Computed values

Q: What does GGA-PBEsol give for rock salt CdS (#225) (+2% isotropic strain within the (001) plane)?
A: The volume is 20.1 Å³ per atom.
In the lab, unstrained CdS (F-43m) shows a volume of 24.81 Å³/atom (diffraction).

Q: What does GGA-PBEsol give for HfTiSi (#129)?
A: The volume is 16.7 Å³ per atom.

Q: What does r2SCAN+SOC give for MgAgZn₂Se₄ (#121)?
A: The volume is 24.4 Å³ per atom.

Task: estimate the r2SCAN+rVV10 result for VAu (#10).
Answer: volume 15.0 Å³ per atom

Q: What does DFT-LDA give for YBiO2I2 (P4mm) (+2% biaxial strain in the (001) plane)?
A: The volume is 23.2 Å³ per atom.

Q: What does r²SCAN give for ScPt₂ (#139)?
A: The volume is 16.9 Å³ per atom.

Q: What does PET-OMat-S (machine-learned potential) give for Ca6Mg2CuAg3 (I4mm)?
A: The volume is 27.1 Å³ per atom.

Q: What does AM05 give for La₂NiGa (#160)?
A: The volume is 23.2 Å³ per atom.

Q: What does MACE-MPA-0 (machine-learned potential) give for B11 TiAg (#129)?
A: The volume is 17.6 Å³ per atom.
As measured, TiAg (P4/mmm) has a volume of 17.17 Å³/atom (diffraction).

Task: estimate the GGA-PBEsol result for monoclinic Cu₂GeS₃ (ε_[001] = +1.6%, uniaxial).
Answer: volume 18.0 Å³ per atom

Task: estimate the SCAN+rVV10 result for PbSn₅Se₆ (#12).
Answer: volume 27.2 Å³ per atom

Task: estimate the r²SCAN result for In2Al4AsP3Sb2 (C2).
Answer: volume 25.3 Å³ per atom

Task: estimate the HSE result for BeHg₂TeSe₂ (#36).
Answer: volume 26.4 Å³ per atom

Q: What does r²SCAN give for TiCo₅S₆ (#162)?
A: The volume is 12.9 Å³ per atom.

Task: estimate the DFT-LDA result for TiRuCuSn (I-4m2).
Answer: volume 14.6 Å³ per atom

Task: estimate the Tersoff (force field) result for Si₃C (#156) (pressurized to 10 GPa).
Answer: volume 13.4 Å³ per atom

Task: estimate the GGA-PBEsol result for K₄NiP₂S₈ (#2).
Answer: volume 25.4 Å³ per atom

Q: What does GGA-PBEsol give for In₂GaPSb₂ (#119)?
A: The volume is 29.4 Å³ per atom.

Task: estimate the GGA-PBEsol result for CaAl₂C₂ (#164) (pressurized to 4 GPa).
Answer: volume 12.5 Å³ per atom

Task: estimate the MACE-MPA-0 (machine-learned potential) result for Mn₂N (#194).
Answer: volume 9.3 Å³ per atom

Q: What does HSE give for ScAl₃Ga₂N₆ (#156)?
A: The volume is 11.3 Å³ per atom.

Q: What does r²SCAN give for MgNiIn (#107)?
A: The volume is 16.6 Å³ per atom.

Task: estimate the SOGGA result for MgLa₂Y (#99).
Answer: volume 30.4 Å³ per atom

Q: What does HSE give for SnSi₆C (#156)?
A: The volume is 19.1 Å³ per atom.

Q: What does LC-ωPBE give for BaCu₂Se₂ (#141)?
A: The volume is 27.9 Å³ per atom.
Experimentally, BaCu2Se2 (Pnma) has a volume of 21.78 Å³/atom (diffraction).

Q: What does MACE-MPA-0 (machine-learned potential) give for RbBiSTe (R3m)?
A: The volume is 34.5 Å³ per atom.

Task: estimate the r²SCAN result for MgSiO3 (R3c) (at 1.5 GPa).
Answer: volume 8.3 Å³ per atom
In experiments on MgSiO3 (Pbca) at ambient pressure, the volume is 10.39 Å³/atom (diffraction).

Q: What does GGA-PBEsol give for Ga₂ZnGeO₆ (#146)?
A: The volume is 9.8 Å³ per atom.

Q: What does HISS give for CsYIn₂Br₆ (#146)?
A: The volume is 42.0 Å³ per atom.

Q: What does GGA-PBEsol give for Ba₄Po₃Te (#221)?
A: The volume is 43.8 Å³ per atom.

Q: What does DFT-LDA give for SiGe7 (P-4m2) (-3% uniaxial strain along [110])?
A: The volume is 22.0 Å³ per atom.

Q: What does vdW-DF-cx give for HfGaAl (#129)?
A: The volume is 17.2 Å³ per atom.